First-principles data

1. MnCo3Ir12 (P4/mmm): DFT (r2SCAN) E$_{f}$ -0.03 eV/atom
2. trigonal SnAs$_{4}$Te$_{7}$ (P$\bar{3}$m1, No. 164): hybrid DFT (HSE06) calculated electronic band gap 0.42 eV
3. La2Pd4ZnSb3 (P-4m2): DFT (r2SCAN) nearest-neighbour bond length d(Pd–Sb) 2.60 angstrom, nearest-neighbour bond length d(Pd–Zn) 2.60 angstrom, nearest-neighbour bond length d(La–Sb) 3.41 angstrom
4. rhombohedral CaNiCu$_{2}$Ga$_{4}$ (R$\bar{3}$m, No. 166): DFT (r2SCAN) product of resistivity and electron mean free path along the least favourable axis 119 ×10⁻¹⁶ Ω m²
5. Ce3PrNd2N6 (C2/m): DFT (r2SCAN) Ce-5d N(E$_{F}$) per eV per Ce atom 0.16, Ce-4f N(E$_{F}$) per eV per Ce atom 1.48, Pr-5d N(E$_{F}$) per eV per Pr atom 0.37, Nd-5d N(E$_{F}$) per eV per Nd atom 0.34, N-2p N(E$_{F}$) per eV per N atom 0.036
6. VNiPt2 (Pmmn): DFT (r2SCAN) calculated fundamental gap including spin–orbit effects 0.00 eV
7. Rb2CeSc2Se6 (C2/m): r2SCAN+rVV10 m$_{e}$* (DOS) 34 m_e, effective density of states at the conduction band edge at 300 K 5e+21 per cm³, CB1–CB2 separation 0.16 eV, m$_{h}$ 1.2 m_e, hole density-of-states effective mass 2.3 m_e, N$_{V}$ (300 K) 8.9e+19 per cm³
8. tetragonal Pt$_{12}$In$_{3}$Sb (P4/mmm, No. 123): DFT (r2SCAN) lightness (L*) 83, a* value 1, CIELAB b* 2, chroma in the CIE L*a*b* colour space 2
9. cubic YSn$_{3}$: DFT (r2SCAN) nearest-neighbour bond length d(Y–Sn) 3.32 angstrom
10. orthorhombic BaSO$_{4}$ (Cmcm, No. 63): DFT (r2SCAN) ΔE$_{hull}$ 46 meV atom⁻¹, cohesive energy (E$_{coh}$) 5.13 eV/atom, density 3.80 g/cm3; vs experimental value: BaSO4 (Pnma): cohesive energy = 2929 kJ/mol (298.15 K, enthalpy of atomisation at 298 K); BaSO4 (rhombic, Pnma): density = 4.5 g/cm³
11. tetragonal Sr$_{2}$Pd$_{3}$CuAs$_{4}$ (P$\bar{4}$m2, No. 115): DFT (r2SCAN) mean Bader charge on strontium atoms 1.43 e, mean Bader charge on palladium atoms -0.42 e, mean Bader charge on copper atoms 0.14 e, mean Bader charge on arsenic atoms -0.43 e
12. Y8GeP3Se4 (R-3m): DFT (r2SCAN) bulk modulus 82 GPa
13. C₂H₃AgN₆O₂ (P2₁/c, monoclinic): r2SCAN+rVV10 ΔE$_{hull}$ 533 meV atom⁻¹, cohesive energy (E$_{coh}$) 4.22 eV/atom, density 3.07 g/cm3
14. Fe2Ni8In (C2/m): DFT (r2SCAN) volume per atom 11.6 Å³ per atom
15. Y6Co2Ge (Immm): DFT (r2SCAN) mean Bader charge on yttrium atoms 1.11 e, mean Bader charge on cobalt atoms -2.15 e, mean Bader charge on germanium atoms -2.35 e
16. tetragonal TiSn$_{2}$O$_{4}$ (P4$_{2}$/mbc, No. 135): GW (G₀W₀@r2SCAN) calculated electronic band gap 2.47 eV; vs experimental value: band gap = 1.5 eV (powder, surface photovoltage spectroscopy)
17. Ag5Al7 (Pm): DFT (r2SCAN) volume per atom 16.4 Å³ per atom
18. Ca2Ti2SnO8 (C2/m): DFT (r2SCAN) E$_{f}$ -3.04 eV/atom
19. orthorhombic YCo$_{6}$Ge$_{6}$ (Immm, No. 71): DFT (r2SCAN) germanium 4p occupation number per atom 2.9, mean energy of the filled germanium 4p states measured from the Fermi level -4.18 eV
20. Zr6AgZn5 (Immm): DFT (r2SCAN) unscreened free-electron (Drude) plasma energy 2.62 eV, lowest of the three principal unscreened plasma energies 2.32 eV, energy of the lowest-lying plasmon 14.61 eV, solar absorptivity of the opaque material 45 %, T$_{vis}$ of a 10 nm film 20 %, spectral width of the indefinite-permittivity range 0.00 eV
21. monoclinic C$_{5}$H$_{12}$N$_{2}$S (C2/c, No. 15): r2SCAN+rVV10 shifted to the HSE06 gap refractive index at 589 nm in a direction 34° from the a axis 1.61, principal refractive index at 589 nm (axis inclined 28° to c) 1.80, refractive index n along [010] at λ = 589 nm 1.89
22. Dion–Jacobson RbPb$_{2}$Nb$_{3}$O$_{10}$: DFT (r2SCAN) m$_{e}$* (DOS) 0.95 m_e, effective density of states at the conduction band edge at 300 K 2.3e+19 per cm³, CB1–CB2 separation 0.07 eV, m$_{h}$ 0.77 m_e, hole density-of-states effective mass 1.8 m_e, N$_{V}$ (300 K) 6.3e+19 per cm³
23. tetragonal Zr$_{4}$IrGa (I422, No. 97): DFT (r2SCAN) real part of the dielectric constant at a wavelength of 633 nm -5.8, optical dielectric constant (imaginary part, 633 nm) 19
24. PdPtCu4 (F-43m): DFT (r2SCAN) mean Bader charge on palladium atoms -0.12 e, mean Bader charge on platinum atoms -0.50 e, mean Bader charge on copper atoms 0.15 e